Simulation summary

DFT (LDA) run on Ca3CS (space group Pm-3m) finished: V/N = 21.8 Å3/atom
DFT-PBE run on VPt2Si3 (space group Pmc21) finished: a-axis length = 3.493 angstrom, b-axis lattice constant = 9.154 angstrom, lattice parameter c = 5.458 angstrom
PW91 run on LiMnSnO4 (space group Pmc21, No. 26), opposite spins on successive (001) layers finished: net spin moment = 0.00 μ_B/atom
rev-vdW-DF2 run on AlTiGeN (space group P-6m2, No. 187), (0001) in-plane biaxial strain of -2% finished: (0001) out-of-plane strain = 0.796 %
DFT-PBE run on VWSe2Te2 (space group P3m1, No. 156), using the TaWSe2Te2 cell parameters finished: density of states within about 0.2 eV of the Fermi energy = 0.167 states/eV per atom, spin polarisation of the electronic states near the Fermi level = -50.57 %, highest spin magnetic moment among all atomic sites = 1.188 Bohr magnetons
PET-OMat-S (machine-learned potential) run on PtNiCu2 (space group C2/m, No. 12), 3 GPa (remark: without LO-TO splitting) finished: top zone-centre optical mode = 261 cm⁻¹
PET-OMat-S (machine-learned potential) run on Nb3MnSe6 (space group P6322, No. 182) finished: V/N = 20.9 Å3/atom
LAK run on IrAl (space group Pnma) finished: density of states within about 0.2 eV of the Fermi energy = 0.427 states/eV per atom
DFT-PBEsol run on BeCd4Se2Te3 (space group Cm), +2% uniaxial strain along [001], other dimensions held finished: energy difference ΔE with respect to the unstrained lattice = 2.057 meV/atom, tension-positive uniaxial stress = 1.268 GPa
DFT-PBE run on ordered Si0.5Sn0.5 (space group Pm-3m, No. 221) (remark: doubtful: it includes the strain energy of another functional's geometry) finished: energy per atom referenced to the Pmma structure = 317.9 meV/atom
DFT-PBEsol run on GaAl2 (space group P-3m1), -1.2% biaxial strain in the (0001) plane (remark: doubtful: the k-mesh, or the interpolation on it, may be too coarse) finished: lattice parameter c = 7.074 angstrom, calculated density = 4.187 g/cm³, average nearest-neighbor distance = 2.830 angstrom, shortest Ga–neighbor distance in the first coordination shell = 2.830 angstrom, distance from gallium to the furthest atom in its first coordination sphere = 2.881 angstrom, (0001) out-of-plane strain = 0.531 %
hybrid DFT (HSE06) run on SnSi5 (space group P3m1, No. 156) finished: calculated E_g (direct) = 0.928 eV
rev-vdW-DF2 run on AlLa (space group Pm-3m, No. 221) finished: V/N = 27.1 Å3/atom
DFT-PBE run on Al8P7As (space group Pmm2), +2% uniaxial strain along [010] finished: a-axis length = 3.913 angstrom, b-axis lattice constant = 7.986 angstrom, lattice parameter c = 10.95 angstrom, calculated density = 2.464 g/cm³, average nearest-neighbor distance = 2.394 angstrom, shortest P–neighbor distance in the first coordination shell = 2.384 angstrom
GFN1-xTB (tight binding) run on Ge3C (space group P-4m2, No. 115) finished: G_VRH = 49.04 GPa, Hill-averaged Young's modulus = 126.1 GPa, elastic stiffness constant C11 = 178.8 GPa, elastic stiffness constant C12 = 52.39 GPa, elastic stiffness constant C13 = 67.98 GPa, elastic stiffness constant C33 = 149.4 GPa
rigid-ion Morse (force field) run on ZrO2 (space group Pca21) finished: V/N = 11.4 Å3/atom; vs experiment: volume 11.28 Å³/atom (diffraction)